DFT results

orthorhombic AuGa2Ge7Ir8Ta9 in Imm2 was studied in DFT (r2SCAN), where its magnetic moment per atom equals 0.00 Bohr magnetons per atom. tetragonal Au2CuTaTe4 in P-42c was studied in strained cells' levels (r2SCAN, without spin-orbit coupling), where its electron DP constant equals 2.2 eV. In experiments on As2Mn3 (C2/m), the ordered moment is 4.48 μB (for Mn, give or take 0.13, the largest of four Mn sites, at 3 K, by neutron diffraction, on a powder) and the saturation moment per atom is 0.1938 μB (magnetometry). orthorhombic As2Mn3 in Ibam was studied in DFT (r2SCAN), where its maximum local moment m_max equals 4.01 μB, its J_s equals 0.00 T and its energy by which FM order is favored over the best competing order equals -426.7 meV per magnetic atom. Within DFT (r2SCAN), LiGaO2 in I-42d is found to have an enthalpy of formation of -2.20 eV per atom. tetragonal BeMgSe2 in I-42d was studied in DFT (r2SCAN), where its V/N equals 21.3 A^3/atom. orthorhombic B10Be2ScZr5 in Amm2 was studied in DFT (r2SCAN), where its V/N equals 10.7 A^3/atom. cubic BaGe2Se5 in Fd-3m was studied in r2SCAN+rVV10, where its shear modulus equals 14 GPa and its modulus of elasticity equals 36 GPa. Within r2SCAN+rVV10, the (100) surface of orthorhombic As2CdMg2 in Fdd2 is found to have a VBM depth below vacuum of 5.14 eV. Within DFT-PBEsol, the (11-20) surface of trigonal MoO9Te3 in P31c is found to have a surface energy per unit area of 0.57 J m⁻². BaOs2Si2 in Fddd was studied in r2SCAN, with independent particles, where its Im(ñ) of the film at 193 nm equals 1.91, its real part of the film's complex refractive index at 193 nm equals 2.09 and its film thickness required to reach an optical density of 3 at 193 nm equals 55 nm. Experiment gives CuGeO3 (Pmma) a bulk modulus of 40 GPa. monoclinic copper germanate in P21/c was studied in r2SCAN+U, where its bulk modulus B equals 181 GPa. rhombohedral AlF6Mo in R32 was studied in Boltzmann equation in r2SCAN+U+rVV10, where its wave-like tunneling fraction of the lattice thermal conductivity at 300 K from the Boltzmann transport equation with r2SCAN+U equals 6.92 % and its mean phonon Γ/ω at 300 K (r2SCAN+U BTE) equals 1.71 %.